Simulation summary

With SOGGA, we obtain for ScCr2Ge2 (space group I4/mmm) ((001) plane strained biaxially by -0.5%) a volume of 15 Å³/atom.
With GGA-PBEsol, we obtain for Pt3Ni3Zn2 (space group Pmmm) a volume of 13 Å³/atom.
With SCAN, we obtain for CsCl-type TiRu a volume of 14 Å³/atom. As measured, it has a volume of 14.47 Å³/atom (diffraction).
With MEAM (force field), we obtain for MnCo3 (space group P63/mmc) ((0001) plane strained biaxially by -2%) a volume of 11 Å³/atom.